Computed values

cubic thorium oxide ThO2 (Fm-3m) by LDA -> a-axis lattice constant 5.522 Å; vs experiment: a = 5.597 Å (cubic)
orthorhombic ZrGeTe4 (Cmc21) by r²SCAN -> a-axis lattice constant 4.032 Å, cell parameter along the b axis 16.774 Å, length of lattice vector c 11.150 Å; vs experiment: a = 3.979, b = 15.93, c = 10.996 Å (150 K, diffraction, on the paper's own axes)
monoclinic ZnAs2 by HSE06 -> a-axis lattice constant 9.316 Å, cell parameter along the b axis 7.744 Å, length of lattice vector c 8.060 Å, lattice parameter β 102.50 deg; vs experiment: a = 9.287, b = 7.691, c = 8.01 Å (X-ray diffraction, on the paper's own axes)
trigonal calcium zinc phosphide CaZn2P2 (P-3m1) by r2SCAN+rVV10 -> a-axis lattice constant 4.000 Å, length of lattice vector c 6.780 Å; vs experiment: a = 4.038, c = 6.836 Å (CaAl2Si2 type, X-ray diffraction)
alpha-Sn2Pd by r2SCAN+rVV10 -> a-axis lattice constant 6.503 Å, length of lattice vector c 24.427 Å; vs experiment: a = 6.491, c = 24.353 Å (diffraction)
tetragonal CeC2 (I4/mmm) by OFR2 -> a-axis lattice constant 3.732 Å, length of lattice vector c 6.274 Å; vs experiment: a = 3.89, c = 6.49 Å (C11)
wurtzite GaN (P63mc) by HSE06 -> a-axis lattice constant 3.189 Å, length of lattice vector c 5.183 Å; vs experiment: a = 3.19, c = 5.19 Å (wurtzite, 300 K)
sulvanite NbCu3S4 by rVV10 -> a-axis lattice constant 5.518 Å; vs experiment: a = 5.501 Å (powder XRD)
monoclinic Pb2VO8Se2Cl (P21) by BEEF-vdW -> a-axis lattice constant 8.634 Å, cell parameter along the b axis 5.414 Å, length of lattice vector c 11.085 Å, lattice parameter β 112.41 deg; vs experiment: a = 8.333, b = 5.317, c = 10.71 Å (single crystal, 293 K, single-crystal X-ray diffraction, on the paper's own axes)
orthorhombic perovskite FeTbO3 by HSE06+D3 -> a-axis lattice constant 5.564 Å, cell parameter along the b axis 7.563 Å, length of lattice vector c 5.255 Å; vs experiment: a = 5.33, b = 5.6, c = 7.65 Å (orthorhombic perovskite, single crystal, 300 K, Pbnm setting, x-ray diffraction, on the paper's own axes)
Th7Rh3 (P63mc) by B3LYP -> a-axis lattice constant 10.162 Å, length of lattice vector c 6.442 Å; vs experiment: a = 10.031, c = 6.287 Å (D102)
scheelite SrWO4 (I41/a) by r²SCAN -> a-axis lattice constant 5.433 Å, length of lattice vector c 11.935 Å; vs experiment: a = 5.417, c = 11.951 Å (powder, diffraction)
chalcopyrite ZnGeAs2 by B3LYP -> a-axis lattice constant 5.783 Å, length of lattice vector c 11.405 Å; vs experiment: a = 5.672, c = 11.153 Å (chalcopyrite, 298 K)
tetragonal intermetallic LuAu2 (I4/mmm) by r²SCAN -> a-axis lattice constant 3.655 Å, length of lattice vector c 8.914 Å; vs experiment: a = 3.623, c = 8.875 Å (MoSi2 type)
cubic magnesium chromium oxide MgCr2O4 (Fd-3m) by MS2 -> a-axis lattice constant 8.328 Å; vs experiment: a = 8.333 Å (diffraction)
tetragonal zircon VBiO4 (I41/amd) by LDA -> a-axis lattice constant 7.222 Å, length of lattice vector c 6.362 Å; vs experiment: a = 7.3, c = 6.457 Å (powder)
alpha-SnS by GGA-PBEsol -> a-axis lattice constant 11.074 Å, cell parameter along the b axis 3.980 Å, length of lattice vector c 4.250 Å; vs experiment: a = 11.4, b = 4.091, c = 4.21 Å (diffraction, on the paper's own axes)
α-Li3N by AM05 -> a-axis lattice constant 3.621 Å, length of lattice vector c 3.858 Å; vs experiment: a = 3.658 Å (hexagonal)
rock salt LuN by GGA-PBE -> a-axis lattice constant 4.772 Å; vs experiment: a = 4.766 Å (rock-salt)
orthorhombic cesium mercury selenide Cs2HgSe2 (Pbam) by r2SCANh -> a-axis lattice constant 8.315 Å, cell parameter along the b axis 10.469 Å, length of lattice vector c 4.792 Å; vs experiment: a = 8.185, b = 10.33, c = 4.711 Å (100 K, diffraction, on the paper's own axes)
hcp Os by rev-vdW-DF2 -> a-axis lattice constant 2.745 Å, length of lattice vector c 4.333 Å; vs experiment: a = 2.734 Å (hexagonal, 298 K)
corundum-type V2O3 by vdW-DF2 -> a-axis lattice constant 5.027 Å, length of lattice vector c 14.406 Å; vs experiment: a = 4.95, c = 14 Å (corundum)
rhombohedral Ni3TeO6 (R3) by r2SCANh -> a-axis lattice constant 5.091 Å, length of lattice vector c 13.743 Å; vs experiment: a = 5.106, c = 13.762 Å (295 K, X-ray powder diffraction)
monoclinic CuBa2TeO6 (C2/m) by r2SCAN+U -> a-axis lattice constant 10.282 Å, cell parameter along the b axis 5.731 Å, length of lattice vector c 10.147 Å, lattice parameter β 107.89 deg